Computed values

According to r²SCAN, Zr6InSb2 in P-62m, hexagonal has an E_form of -0.59 eV/atom. According to r²SCAN, Y8NiAu2 in C2/m has an avg. Bader charge (Y) of 1.15 e, an avg. Bader charge (Ni) of -3.03 e and an avg. Bader charge (Au) of -3.07 e. When CuC5N2H5I (P-1) is measured, the volume is 12.04 Å³/atom (200 K, diffraction). According to r2SCAN+rVV10, CuC5N2H5I in P-1 has a mean atomic volume of 11.7 Å³ per atom. At the r²SCAN level, NiRuTe4 in P21/c, monoclinic shows a bare plasma frequency ω_pl of 0.69 eV, a v_F,rms of 2.16 ×10⁵ m/s, a figure of merit ρ_0λ of 274 ×10⁻¹⁶ Ω m², a plasma frequency along the direction where it is lowest of 0.69 eV, a highest plasma frequency ω_p in any direction of 0.71 eV and a ρλ product along the best axis of 245 ×10⁻¹⁶ Ω m². At the r2SCAN+U+rVV10 level, RbNaFe2I8 in P-3, trigonal shows an electron eff. mass (ab plane) of 9.8 m0 and a c-axis electron effective mass of 35 m0. According to r²SCAN, Mg6Cu2Al in Immm, orthorhombic has a bare plasma frequency ω_pl of 4.61 eV, a v_F,rms of 7.06 ×10⁵ m/s, a figure of merit ρ_0λ of 17.5 ×10⁻¹⁶ Ω m², a plasma frequency along the direction where it is lowest of 4.59 eV, a highest plasma frequency ω_p in any direction of 4.62 eV and a ρλ product along the best axis of 16.6 ×10⁻¹⁶ Ω m². According to r2SCAN+rVV10, CaLaY2As4 in P2/m, monoclinic has a Fermi-level density of states of 0.47 per eV per atom. According to r2SCAN+rVV10, Cs2LiPS4 in P-1, triclinic has a m_h* (26° from a) of 2.4 m0, a hole effective mass at 10° from [11−1] of 3.5 m0 and a hole effective mass at 23° from the b axis of 10 m0. According to r²SCAN, LiGa2SbO6 in C2/c, monoclinic has a number of electrons in occupied 4s states per Ga atom of 0.5, a VBM-referenced center of mass of the occupied Ga 4s partial DOS of -5.87 eV, a number of electrons in occupied 4p states per Ga atom of 0.8, a VBM-referenced center of mass of the occupied Ga 4p partial DOS of -3.63 eV, a number of electrons in occupied 5s states per Sb atom of 0.7 and a VBM-referenced center of mass of the occupied Sb 5s partial DOS of -8.04 eV. According to r2SCAN+rVV10 shifted to the HSE06 gap, La3PSe6 in Cmc21, orthorhombic has a refractive index extrapolated to infinite wavelength of 2.63, an electronic part of the relative permittivity (ε_el) of 6.93, an optical constant n at 589 nm of 2.95, a birefringence in the long-wavelength limit of 0.065, a Δn(589 nm) of 0.011 and an optical absorption edge at 1 μm⁻¹ (direct transitions only) of 2.34 eV. According to r²SCAN, Sr3PdZn in P21/m, monoclinic has a σ_abs/V for a small spherical nanoparticle in water at λ = 400–700 nm of 40 μm²/μm³ and a σ_abs/V for a small spherical nanoparticle in water at λ = 700–1350 nm of 9.6 μm²/μm³. According to r2SCAN+U, Ba3YFe2O9 in P-3m1 has a mean atomic volume of 13.5 Å³ per atom. According to r2SCAN shifted to the HSE06 gap, KErO2 in R-3m (remark: 4f levels left out) has an optical absorption edge at 1 μm⁻¹ (direct transitions only) of 5.72 eV, a theoretical onset energy in excess of the band gap E_g of 0.08 eV, an optical absorption edge at 10 μm⁻¹ (direct transitions only) of 5.88 eV, a linear absorption coefficient (direct transitions, 589 nm) of 0.00 per μm and an ideal PCE at 0.5 μm absorber thickness (direct transitions only) of 0.0 %. At the r²SCAN level, La2EuB2N4 in Immm, orthorhombic shows a magnetic moment of 0.73 μB/atom. According to HSE06, RbAl(SeO4)2 in P-3m1, trigonal has a theoretical minimum direct band gap of 5.25 eV and a theoretical energy gap including spin-orbit interaction of 5.22 eV. At the r2SCAN+rVV10 level, Y3Te2Se in I4/mmm, tetragonal shows a centre of gravity of the occupied Se 4p states with respect to the Fermi energy of -5.33 eV.